When ordered Mg₀.₂₅Zn₀.₇₅Te [I4̄2m] is calculated with r²SCAN+rVV10, the lattice thermal conductivity in its best direction at 300 K by the Boltzmann equation in r2SCAN is 12.97 W/(m K).

When AlTaO₄ [C2/m] (temperature: 300) is calculated with DFT (r2SCAN), the lattice thermal conductivity in its best direction at 300 K by the Boltzmann equation in r2SCAN is 22.96 W/(m K), the mean lattice thermal conductivity with one isotope of each element at 300 K by the Boltzmann equation in r2SCAN is 17.58 W/(m K), the share of the heat-carrying phonons' scattering that is by four-phonon collisions at 300 K by the Boltzmann equation in r2SCAN is 3.1 %, the free path beyond which half of the heat is carried at 300 K by the Boltzmann equation in r2SCAN is 103.9 nm, the lattice thermal conductivity along a at 300 K by the Boltzmann equation in r2SCAN is 14.77 W/(m K) and the lattice thermal conductivity along b at 300 K by the Boltzmann equation in r2SCAN is 22.96 W/(m K). Experimentally, it has a thermal conductivity of 3.9 W/(m K) (polycrystal, 94.5% dense, 298 K, laser flash with DSC heat capacity).

We ran DFT (r2SCAN) on double perovskite Sr₂ErNbO₆ (temperature: 300) and found that its lattice thermal conductivity in its best direction at 300 K by the Boltzmann equation in r2SCAN is 3.10 W/(m K), its mean lattice thermal conductivity with one isotope of each element at 300 K by the Boltzmann equation in r2SCAN is 2.98 W/(m K), its share of the heat-carrying phonons' scattering that is by four-phonon collisions at 300 K by the Boltzmann equation in r2SCAN is 11.0 %, its free path beyond which half of the heat is carried at 300 K by the Boltzmann equation in r2SCAN is 21.3 nm, its lattice thermal conductivity along a at 300 K by the Boltzmann equation in r2SCAN is 2.93 W/(m K) and its lattice thermal conductivity along b at 300 K by the Boltzmann equation in r2SCAN is 2.91 W/(m K).

We ran DFT (r2SCAN) on BaZnO₂ [P3₁21] and found that its lattice thermal conductivity in its best direction at 300 K by the Boltzmann equation in r2SCAN is 3.15 W/(m K).

We ran DFT (r2SCAN) on Ca₂Hf₇O₁₆ [R3̄] and found that its lattice thermal conductivity in its best direction at 300 K by the Boltzmann equation in r2SCAN is 4.75 W/(m K).

When zinc-blende GaSb [F-43m] is calculated with r²SCAN+rVV10, the lattice thermal conductivity in its best direction at 300 K by the Boltzmann equation in r2SCAN is 37.93 W/(m K).

When In₃AsS₃ [Cm] is calculated with r²SCAN+rVV10, the lattice thermal conductivity in its best direction at 300 K by the Boltzmann equation in r2SCAN is 3.72 W/(m K).

We ran DFT (r2SCAN) on B20 OsSi and found that its lattice thermal conductivity in its best direction at 300 K by the Boltzmann equation in r2SCAN is 18.04 W/(m K).